{"compound": "Ca3 Ga1 Zn2", "space_group": "P4/mmm", "system": "ε_biax = -1% in the (100) plane", "method": "HSE06 hybrid DFT", "average volume per atom [A^3/atom]": 25.1}
{"compound": "Mn1 Pb4", "space_group": "Im-3m", "method": "DFT (PBEsol)", "average volume per atom [A^3/atom]": 28.4}
{"compound": "Mg1 S1 Te3 Zn3", "space_group": "Amm2", "method": "PET-OMat-S (machine-learned potential)", "average volume per atom [A^3/atom]": 28.3}
{"compound": "Cd1 H6 Ir1 Na1", "space_group": "F-43m", "method": "PET-MAD-S 1.6 (machine-learned potential)", "average volume per atom [A^3/atom]": 9.2}
{"compound": "Pd1 Rh3 Y4", "space_group": "P4/mmm", "method": "HSE06 hybrid DFT", "average volume per atom [A^3/atom]": 20.2}
{"compound": "S2 Te1 Zn3", "space_group": "I212121", "system": "ε_biax = +3% in the (001) plane", "method": "Stillinger-Weber (force field)", "average volume per atom [A^3/atom]": 21.9}
{"compound": "Cs2 H4 Mg1", "space_group": "I4/mmm", "method": "WC", "average volume per atom [A^3/atom]": 18.6, "experimental value": "Cs2 H4 Mg1 (Pnma): volume 23.59 Å³/atom (diffraction)"}
{"compound": "Be3HgTe4", "space_group": "P-43m", "system": "+1.5% biaxial strain in the (110) plane", "method": "GFN1-xTB (tight binding)", "average volume per atom [A^3/atom]": 24.4}
{"compound": "CaSn2Pb2S5", "space_group": "Imm2", "method": "r²SCAN+rVV10", "average volume per atom [A^3/atom]": 24.9}
{"compound": "YInAl2N4", "space_group": "I-4", "system": "+1.5% biaxial strain in the (001) plane", "method": "PET-OMAD-S+D3(BJ) (machine-learned potential)", "average volume per atom [A^3/atom]": 13.0}
{"compound": "Au1 V8", "space_group": "I4/mmm", "system": "ε_biax = -1% in the (001) plane", "method": "DFT (PBEsol)", "average volume per atom [A^3/atom]": 13.2}
{"compound": "P2 Pd2 Sr1", "space_group": "P4/mmm", "method": "r2SCAN meta-GGA", "average volume per atom [A^3/atom]": 17.9, "experimental value": "P2 Pd2 Sr1 (I4/mmm): volume 17.48 Å³/atom (diffraction)"}
{"compound": "Mg2 S1 Te3 Zn2", "space_group": "Pmm2", "method": "DFT (PBEsol)", "average volume per atom [A^3/atom]": 27.9}
{"compound": "Cu2 Mg1 Sc1", "space_group": "Fm-3m", "system": "ε_biax = -1% in the (111) plane", "method": "DFT (PBEsol)", "average volume per atom [A^3/atom]": 15.5}
{"compound": "Mo3 Nb1 Ta1", "space_group": "I4mm", "method": "r2SCAN meta-GGA", "average volume per atom [A^3/atom]": 16.5}
{"compound": "Ti2TaW5", "space_group": "C2/m", "system": "+4.5% biaxial strain in the (001) plane", "method": "SG4", "average volume per atom [A^3/atom]": 16.6}
{"compound": "Ag2 Hf1 In1", "space_group": "P2/m", "method": "r2SCAN meta-GGA", "remark": "doubtful", "average volume per atom [A^3/atom]": 19.9}
{"compound": "Ag1 Nb8", "space_group": "I4/mmm", "system": "ε_biax = +0.5% in the (001) plane", "method": "HSE06 hybrid DFT", "average volume per atom [A^3/atom]": 17.9}
{"compound": "Cr7 Mo1", "space_group": "I4/mmm", "method": "HSE03", "average volume per atom [A^3/atom]": 11.7}
{"compound": "Nb3CrC4", "space_group": "Pm-3m", "system": "+2% biaxial strain in the (001) plane", "method": "r2SCAN meta-GGA", "average volume per atom [A^3/atom]": 11.2}
{"compound": "Ag2 S1 Sn1 Te2", "space_group": "Cmc21", "method": "AM05", "average volume per atom [A^3/atom]": 30.0}
{"compound": "BaCo2F6", "space_group": "P-31m", "system": "+1.6% uniaxial strain along [11-20]", "method": "HSE06 hybrid DFT", "average volume per atom [A^3/atom]": 15.9}
{"compound": "Cs3 Fr2 H6 Rb1", "space_group": "Cm", "method": "r2SCAN meta-GGA", "average volume per atom [A^3/atom]": 32.2}
{"compound": "Au2 K1 Na1 Se2", "space_group": "Amm2", "method": "MACE-MPA-0+D3(BJ) (machine-learned potential)", "remark": "doubtful: it relaxed to a cell whose proportions differ from the given one's by over 8%", "average volume per atom [A^3/atom]": 26.6}